DFT results

Cu5V [#65]
functional: HISS
remark: not the ground state; doubtful: the cell isn't fully relaxed
calculated band gap Eg: 0.0 eV

ordered CdTe0.5Se0.5 [#115]
functional: DFT-PBEsol
direction-averaged lattice contribution to the thermal conductivity at 300 K: 4.612 W/m·K
in-plane (⊥ c) lattice thermal conductivity at 300 K: 4.702 W/m·K
lattice thermal conductivity parallel to c (300 K): 4.433 W/m·K
isotopically pure lattice thermal conductivity κ_pure at 300 K, averaged over x, y and z: 4.675 W/m·K

CuHf2Ru [#225], uniaxial [110] strain of +1.6%
functional: r2SCAN+SOC
calculated band gap Eg: 0.0 eV

BKMgN2 [#119]
functional: DFT-PBEsol
lowest ω_opt(Γ) (< 0 if imaginary): -187.8 cm-1
mean high-frequency relative permittivity: 3.346
n_avg (long-wavelength limit, mean over directions): 1.829

Ag2GeHgS4 [#121], ε_biax = -3% in the (001) plane
functional: hybrid DFT (HSE06)
calculated band gap Eg: 1.4 eV

CePdP [P63/mmc]
functional: DFT-PBEsol
formation enthalpy: -1.2 eV/atom

half-Heusler BiLuPd [#216]
functional: hybrid DFT (HSE06)
calculated band gap Eg: 0.0 eV

Li7O6Ta [#146], ε_biax = -2.25% in the (11-20) plane
functional: DFT-PBEsol
low-frequency dielectric constant: 12

SrSc2O4 [Fd-3m], on the lattice of CaSc2O4
functional: HSE06+BSE
binding energy E_bind of the lowest momentum-direct exciton: 0.741 eV
lowest optically allowed excitonic transition energy: 5.144 eV
index of refraction at 589 nm (excitons included): 2.055

La3LuO6 [P3m1], +2.4% uniaxial strain along [0001]
functional: WC
calculated Eg (direct): 3.837 eV

Mg3STe2 [#9], ε_biax = -1.5% in the (001) plane
functional: DFT (LDA)
strain energy per atom: 3.156 meV/atom
average in-plane stress (σxx + σyy)/2 (tensile > 0): -1.185 GPa

hexagonal delafossite CuO2Sc, uniaxial [0001] strain of +2%
functional: hybrid DFT (HSE06)
calculated Eg (direct): 3.725 eV
experimental value: unstrained CuO2Sc (3-layer polytype, R-3m): optical gap = 3.88 eV (powder, UV-vis absorption spectra)

Ag2BaPt3 [#191], lattice parameters set to BaPt3Cu2 values
functional: DFT-PBEsol
lowest ω_opt(Γ) (< 0 if imaginary): 50.65 cm-1

BaGaAs [P3m1], on the lattice of BaGaSb
functional: DFT (LDA)
calculated band gap Eg: 0.2 eV

TaNb2WP4 [Pmm2]
functional: HISS
density of states within about 0.2 eV of the Fermi energy: 0.318 states/eV per atom

AgGaMgRh [#216]
functional: hybrid DFT (HSE06)
bulk modulus B: 122 GPa